First-principles data

Calculations on MoGa4 (Immm) with PBE (remark: doubtful: it includes the strain energy of another functional's geometry) yield an enthalpy of formation of 0.10 eV/atom. Calculations on B<sub>4</sub>Si (#166) with LDA yield an enthalpy of formation of 0.25 eV/atom. Measurements on B4Si (R-3m) find a formation enthalpy of -86.56 kJ/mol (298 K). Calculations on LiRu3S6 (P-3m1) with PET-OMat-S (machine-learned potential) (remark: doubtful: it includes the strain energy of another functional's geometry) yield an enthalpy of formation of -0.36 eV/atom. Calculations on ordered Ni<sub>2</sub>Ge<sub>0.5</sub>Si<sub>0.5</sub> (#187) with MS2 (remark: doubtful: it includes the strain energy of another functional's geometry) yield an enthalpy of formation of -0.36 eV/atom. With r2SCAN, we obtain for Mo2S3Se (P3m1) (remark: doubtful: it includes the strain energy of another functional's geometry) an enthalpy of formation of -0.91 eV/atom. Calculations on LiCuO (#67) with PBE yield an enthalpy of formation of -1.09 eV/atom. In the lab, LiCuO (I4/mmm) shows a formation enthalpy of -391.1 kJ/mol (powder, 298 K, HCl solution calorimetry at room temperature). Calculations on LiPt<sub>2</sub>Ge (#225) with SevenNet-l3i5 (machine-learned potential) yield an enthalpy of formation of -0.55 eV/atom. Calculations on Mg4SSeTe2 (P3m1) with MACE-MPA-0 (machine-learned potential) yield an enthalpy of formation of -1.09 eV/atom. With PBE, we obtain for ilmenite (TiFeO<sub>3</sub>) an enthalpy of formation of -2.22 eV/atom. Measurements on it find a formation enthalpy of -288.5 kcal/mol, or -2.502 eV/atom (ilmenite). With PBEsol, we obtain for Ti<sub>2</sub>TaVSi<sub>4</sub> (#47) an enthalpy of formation of -0.48 eV/atom. With LDA, we obtain for trigonal TaHfS2Se2 (#156) (remark: doubtful: it includes the strain energy of another functional's geometry) an enthalpy of formation of -1.20 eV/atom. Calculations on V<sub>6</sub>AlP (#200) with SevenNet-l3i5 (machine-learned potential) yield an enthalpy of formation of -0.39 eV/atom. With PBE, we obtain for YTaO<sub>4</sub> (yttrium orthotantalate) (#115) an enthalpy of formation of -3.06 eV/atom. Experimentally, YTaO4 (M' monoclinic, P2/c) has a formation enthalpy of -2067 kJ/mol, or -3.571 eV/atom (powder, 298 K, oxide melt solution calorimetry with literature oxide enthalpies). With WC, we obtain for Al<sub>2</sub>MoO<sub>6</sub> (#136) an enthalpy of formation of -2.55 eV/atom. With optB86b-vdW, we obtain for ordered IrGe<sub>0.25</sub>Si<sub>0.75</sub> (#6) (remark: doubtful: it includes the strain energy of another functional's geometry) an enthalpy of formation of -0.55 eV/atom. With LDA, we obtain for Ge2VSbTe5 (P3m1) (remark: doubtful: it includes the strain energy of another functional's geometry) an enthalpy of formation of -0.07 eV/atom.